Simulation summary

According to rSCAN, a (001)-oriented surface of Cr₂O₆V [P4₂/mnm, tetragonal] (film thickness 17.1 Å) has a largest on-site spin moment of 2.435 μB.
According to DFT (PBEsol), a neutral vacancy on the S sublattice (V_S) in a sheet of HfS₂ (supercell size: 36 atoms) has a largest on-site spin moment of 0.001 μB.
At the DFT (PBE) level, CrCuS₂ [R3m, rhombohedral] shows a largest on-site spin moment of 2.875 μB. In experiments on it, the ordered moment is 2.37 μB (for Cr, by neutron diffraction).
According to DFT (PBEsol), La3FeO6 [R3] has a largest on-site spin moment of 3.959 μB.
At the DFT (PBE) level, MnCoF4 [Cmm2] shows a largest on-site spin moment of 4.444 μB.
According to DFT (PBE), an O dopant on a Cl site (O_Cl) in α-ClCs (on 1 of 16 sublattice sites) (remark: doubtful) has a largest on-site spin moment of 0.743 μB.
At the DFT (PBEsol) level, a neutral vacancy on the Sb sublattice (V_Sb) in As₂In₄PSb [Pmm2, orthorhombic] (supercell size: 32 atoms) shows a largest on-site spin moment of 0.071 μB.
According to rSCAN, NiO [R-3m] has a largest on-site spin moment of 1.535 μB. In the lab, it shows an ordered moment of 1.8 μB (NaCl type, rhombohedrally distorted, for Ni).